Computed values

| formula | space group | case | functional | mean atomic volume [Å³ per atom] | lab value |
|---|---|---|---|---|---|
| titanium dioxide | P4₂/nmc, tetragonal | - | DFT (PBE) | 10 | TiO2 (P42/mnm): volume 10.41 Å³/atom (diffraction) |
| GePtTa | P4/nmm, tetragonal | - | LAK | 18 | - |
| MoO₁₂W₃ | P4/mmm, tetragonal | uniaxially strained by -3% along [100] | DFT (PBEsol) | 13 | - |
| Bi₂SeTe | P3m1, trigonal | - | revPBE+D3(BJ) | 31 | - |
| Al₆Ni₅Pd | C2/m, monoclinic | +0.75% biaxial strain parallel to (010) | SevenNet-l3i5 (machine-learned potential) | 13 | - |
| GaIn₃S₄ | Cmmm, orthorhombic | - | DFT (PBEsol) | 21 | - |
| Al2SeS | P-6m2 | P-6m2 order with 0% unlike pairs | PBE+D3(BJ) | 23 | - |
| N₆Sc₅Y | P2/m, monoclinic | - | PET-OMAD-S (machine-learned potential) | 12 | - |
| aluminum chloride | C2/m, monoclinic | - | PBE+D3(BJ) | 22 | volume 22.09 Å³/atom (diffraction) |
| HfN | P63/mmc | - | DFT (PBEsol) | 12 | HfN (Fm-3m): volume 11.53 Å³/atom (diffraction) |
| Hf₂PtSe₁₀Sn₂ | P3m1, trigonal | - | rev-vdW-DF2 | 25 | - |
| AlGaLu₂O₆ | Cm, monoclinic | - | DFT (PBEsol) | 12 | - |